| Formula | Symmetry | Method | Remark | E_f [eV per atom] | experimental value |
|---|---|---|---|---|---|
| triclinic SrZrPbO5 | P-1 | DFT (r2SCAN) | - | -2.5 | - |
| rhombohedral SnSiC3 | R-3m | r2SCAN-L | doubtful: it includes the strain energy of another functional's geometry | 0.8 | - |
| tetragonal Ba2AsCl | P4/mmm | hybrid DFT (HSE06) | - | -1.8 | - |
| monoclinic ScPS2Se2 | C2 | RPA@r2SCAN | - | -0.9 | - |
| cubic WMoCoAl | F-43m | hybrid DFT (HSE06) | - | 0.1 | - |
| rhombohedral NiAl4 | R-3m | PET-OMat-S (machine-learned potential) | - | -0.2 | - |
| monoclinic InGa2Al2P5 | Cm | PET-OMat-S (machine-learned potential) | - | -0.5 | - |
| triclinic AgZn3InSe5 | P1 | DFT (LDA) | doubtful: it includes the strain energy of another functional's geometry | -0.5 | - |
| trigonal TiMo2SiC4 | P3m1 | LAK | - | 0.1 | - |
| tetragonal Zr2WIn | P4/mmm | hybrid DFT (HSE06) | - | -0.2 | - |
| tetragonal TlAlPAs | P-4m2 | PET-OMAD-S (machine-learned potential) | - | -0.1 | - |
| monoclinic MgV2O6 | C2/m | DFT-PBEsol | - | -2.5 | formation enthalpy = -2200 kJ/mol (298 K, Kubaschewski's thermochemical tables) |
| orthorhombic Bi4Te3O4 | Amm2 | SevenNet-l3i5 (machine-learned potential) | - | -0.7 | - |
| orthorhombic Mg3Hg2O5 | Immm | DFT (r2SCAN) | - | -1.8 | - |
| monoclinic Ca2Li2HfSe5 | C2/m | hybrid DFT (HSE06) | - | -1.7 | - |
| trigonal NbTi2RuN4 | P3m1 | DFT-PBEsol | - | -1.0 | - |
| W2AlC | P63/mmc | hybrid DFT (HSE06) | - | 0.0 | - |
| orthorhombic Cu2SnTe3 | Imm2 | DFT-PBEsol | - | -0.1 | Cu2SnTe3 (phase not stated): formation enthalpy = -118.7 kJ/mol (298 K, EMF) |
| Ga2Al2P3As | Pmm2 | LDA+SOC | doubtful: it includes the strain energy of another functional's geometry | -0.5 | - |
| SrNbSbO6 | Cm | MS1 | doubtful: it includes the strain energy of another functional's geometry | -2.4 | - |
| MgCuSe2 | Cm | hybrid DFT (HSE06) | - | -0.7 | - |
| rhombohedral LiScAlBiO6 | R3 | DFT (r2SCAN) | - | -2.4 | - |
| orthorhombic Zr3Ti3Mn2CoPd3 | Cmm2 | DFT (r2SCAN) | - | -0.4 | - |
| tetragonal Zn2SnO4 | I-42m | DFT-PBEsol | - | -1.4 | - |